cubic Er2 Mg1 Te4 (space group Fd-3m, #227)
functional: r²SCAN+rVV10
mean atomic volume: 34.0 Å³ per atom

cubic As1 Th1 (space group Fm-3m, #225)
functional: LDA
mean atomic volume: 25.8 Å³ per atom
experiment: volume = 26.62 Å³/atom (diffraction)